Cu₂PbSeTe₂ in Cmc2₁, No. 36 was studied in PET-OMat-S (machine-learned potential) (remark: without LO-TO splitting), where its top zone-centre optical mode equals 193 cm^-1. Cd₄SnGeO₈ in C2/m, No. 12 was studied in r2SCAN+D3(BJ) (remark: without LO-TO splitting), where its top zone-centre optical mode equals 646 cm^-1. the barium vanadium zinc fluoride BaVZnF₆ in P312, No. 149 was studied in MACE-MPA-0+D3(BJ) (machine-learned potential) (remark: without LO-TO splitting), where its top zone-centre optical mode equals 419 cm^-1. Within GGA-PBEsol, the Tl-Cu-Bi compound TlCu₂Bi in Pmmn, No. 59 (remark: without LO-TO splitting) is found to have a top zone-centre optical mode of 202 cm^-1. CrB-type molybdenum monoboride ((001) in-plane biaxial strain of -0.8%) was studied in GGA-PBEsol (remark: without LO-TO splitting), where its top zone-centre optical mode equals 693 cm^-1. Zr2InAl in P4/mmm (+1% biaxial strain in the (100) plane, other dimensions held) was studied in HSE06 hybrid DFT (remark: without LO-TO splitting), where its top zone-centre optical mode equals 294 cm^-1. Within r2SCAN meta-GGA, the lanthanum cadmium oxide La₂CdO₂ in I4/mmm, No. 139 (remark: without LO-TO splitting) is found to have a top zone-centre optical mode of 384 cm^-1. C54 titanium digermanide in Fddd, No. 70 ((100) in-plane biaxial strain of -1%) was studied in HSE06 hybrid DFT (remark: without LO-TO splitting), where its top zone-centre optical mode equals 339 cm^-1. Within r2SCAN meta-GGA, Pb₃SnSTe₃ in R3m, No. 160 (ε = +2% along [0001], all other strain components zero) (remark: without LO-TO splitting) is found to have a top zone-centre optical mode of 183 cm^-1. Within rVV10, platinum(IV) sulfide in P6₃mc, No. 186 (remark: without LO-TO splitting) is found to have a top zone-centre optical mode of 322 cm^-1. In experiments on PtS2 (P-3m1), the highest zone-centre phonon is 343 cm⁻¹ (film, Raman). the Ta-Ru-Co compound TaRuCo in P6₃/mmc, No. 194 (3 GPa) was studied in HSE06 hybrid DFT (remark: without LO-TO splitting), where its top zone-centre optical mode equals 290 cm^-1. Sn₂PtS₄Se₂ in C2/m, No. 12 ((100) in-plane biaxial strain of -1%) was studied in r2SCAN+D3(BJ) (remark: without LO-TO splitting), where its top zone-centre optical mode equals 326 cm^-1. Within SevenNet-0 (machine-learned potential), CsTlSiCl₅Br in Imm2, No. 44 (at the lattice parameters of CsTlGeCl₅Br) (remark: without LO-TO splitting) is found to have a top zone-centre optical mode of 464 cm^-1. Within GGA-PBEsol, NaCuC2 in P4/mmm (+0.5% uniaxial strain along [100]) (remark: without LO-TO splitting) is found to have a top zone-centre optical mode of 1966 cm^-1. TaMoSSe₃ in P3m1, No. 156 was studied in rVV10 (remark: without LO-TO splitting), where its top zone-centre optical mode equals 352 cm^-1. In₄AlP₂Sb₃ in R3m, No. 160 was studied in GGA-PBEsol (remark: without LO-TO splitting), where its top zone-centre optical mode equals 415 cm^-1. Within HSE06 hybrid DFT, the Nb-Fe compound Nb₅Fe in P4/mmm, No. 123 ((001) in-plane biaxial strain of -0.8%) (remark: without LO-TO splitting) is found to have a top zone-centre optical mode of 253 cm^-1. Within PET-OMat-S (machine-learned potential), the Hf-Pd-Ag compound Hf₂Pd₃Ag in P4mm, No. 99 (ε = +1% along [001], all other strain components zero) (remark: without LO-TO splitting) is found to have a top zone-centre optical mode of 173 cm^-1. 2H-ScCuO₂ (ε = -3% along [11̄00], all other strain components zero) was studied in GGA-PBEsol (remark: without LO-TO splitting), where its top zone-centre optical mode equals 761 cm^-1. Within GGA-PBEsol, the lanthanum aluminum silicide LaAlSi₂ in P3̄m1, No. 164 (remark: without LO-TO splitting) is found to have a top zone-centre optical mode of 382 cm^-1. M'-LuTaO4 in P2/c was studied in PET-OMAD-S (machine-learned potential) (remark: without LO-TO splitting), where its top zone-centre optical mode equals 760 cm^-1. the strontium silver sulfide SrAg₂S₂ in I4/mmm, No. 139 was studied in r2SCAN meta-GGA (remark: without LO-TO splitting), where its top zone-centre optical mode equals 275 cm^-1. Within r2SCAN meta-GGA, BaLa2ZrO6 in R3 (remark: without LO-TO splitting) is found to have a top zone-centre optical mode of 598 cm^-1. the sodium magnesium lead selenide Na₂MgPbSe₄ in I4̄, No. 82 (1 GPa) was studied in HSE06 hybrid DFT (remark: without LO-TO splitting), where its top zone-centre optical mode equals 309 cm^-1.